According to SevenNet-l3i5 (machine-learned potential), InAl5As3Sb3 in P3m1 has a mean atomic volume of 28.0 Å^3/atom.
At the hybrid DFT (HSE06) level, Pd2AuZn3 in P4/mmm shows a mean atomic volume of 14.8 Å^3/atom.
According to SevenNet-l3i5 (machine-learned potential), Mg8NiRh3 in C2/m has a mean atomic volume of 17.0 Å^3/atom.
According to WC, RbAu2PSe4 in I222 (at 1.5 GPa) (remark: doubtful: it relaxed to a cell whose proportions differ from the given one's by over 8%) has a mean atomic volume of 25.9 Å^3/atom.
According to PET-MAD-S 1.6 (machine-learned potential), TiRu2Al3 in Pm has a mean atomic volume of 14.7 Å^3/atom.
According to PET-OMAD-S+D3(BJ) (machine-learned potential), CaMgPCl in R-3m has a mean atomic volume of 22.0 Å^3/atom.
At the r2SCAN+SOC level, HfTiSi in P4/nmm shows a mean atomic volume of 17.1 Å^3/atom.
At the GAM level, KIrSe2 in P-3m1 shows a mean atomic volume of 24.3 Å^3/atom.
According to DFT (r2SCAN), B7P2As3Sb2 in R3m has a mean atomic volume of 14.3 Å^3/atom.
According to SevenNet-0 (machine-learned potential), BaPtSn2Si in I4mm has a mean atomic volume of 24.9 Å^3/atom.
At the DFT (r2SCAN) level, Li2CdPbO4 in I-42m shows a mean atomic volume of 12.6 Å^3/atom.
According to MACE-MPA-0 (machine-learned potential), BaCuSn3 in I4mm (+0.5% biaxial strain in the (100) plane) has a mean atomic volume of 27.6 Å^3/atom.
According to DFT (r2SCAN), BaAsF in Cmcm (+1% biaxial strain in the (001) plane) has a mean atomic volume of 24.4 Å^3/atom.
According to r2SCAN+SOC, LuZn2In in Fm-3m has a mean atomic volume of 19.0 Å^3/atom.
According to SevenNet-0+D3(BJ) (machine-learned potential), Mg2Si in Fm-3m (-1% biaxial strain in the (111) plane) has a mean atomic volume of 20.4 Å^3/atom. When unstrained Mg2Si (Fm-3m) is measured, the volume is 21.34 Å³/atom (diffraction).
At the DFT (PBEsol) level, ordered In0.25Ga0.75As in Pmm2 shows a mean atomic volume of 23.9 Å^3/atom.
At the mBEEF level, PtAu5 in Cmmm shows a mean atomic volume of 16.5 Å^3/atom.
According to DFT (PBEsol), RaCaSe2 in R-3m has a mean atomic volume of 31.4 Å^3/atom.
At the PET-OMat-S (machine-learned potential) level, Fe2SnSi3 in I4mm shows a mean atomic volume of 14.2 Å^3/atom.
At the GFN1-xTB (tight binding) level, AlB5P5As in Pm (-1% uniaxial strain along [010]) shows a mean atomic volume of 13.5 Å^3/atom.
At the DFT (PBEsol) level, PdCu2 in C2/m shows a mean atomic volume of 12.5 Å^3/atom.
According to PET-MAD-S 1.6 (machine-learned potential), Ag5ScF8 in C2/m has a mean atomic volume of 15.4 Å^3/atom.
According to PET-MAD-S 1.6 (machine-learned potential), BaZnO2 in P3_121 (-3% uniaxial strain along [1-100]) has a mean atomic volume of 16.6 Å^3/atom. Experiment gives unstrained BaZnO2 (P3121) a volume of 17.00 Å³/atom (diffraction).
At the PET-OMAD-S (machine-learned potential) level, CdPtIn in F-43m shows a mean atomic volume of 21.4 Å^3/atom.
At the hybrid DFT (HSE06) level, Cu3Al in I4/mmm shows a mean atomic volume of 12.5 Å^3/atom.
At the DFT (PBEsol) level, MgLu2TiO6 in R-3 shows a mean atomic volume of 11.4 Å^3/atom.
According to r2SCAN+D3(BJ), Zn3NF3 in Pm-3m has a mean atomic volume of 10.9 Å^3/atom.
At the DFT (PBEsol) level, Cs2HgPbSe4 in I-4 shows a mean atomic volume of 36.1 Å^3/atom.
At the DFT (r2SCAN) level, Li2YScSeS3 in Pm shows a mean atomic volume of 19.9 Å^3/atom.
At the DFT (PBEsol) level, InGa2B2As5 in R3m (at 1.5 GPa) shows a mean atomic volume of 19.5 Å^3/atom.
At the r2SCAN+D3(BJ) level, HfMoGe in Pnma shows a mean atomic volume of 16.9 Å^3/atom.
At the DFT (PBEsol) level, HfZrN2O in I4mm (at 12 GPa) shows a mean atomic volume of 16.2 Å^3/atom.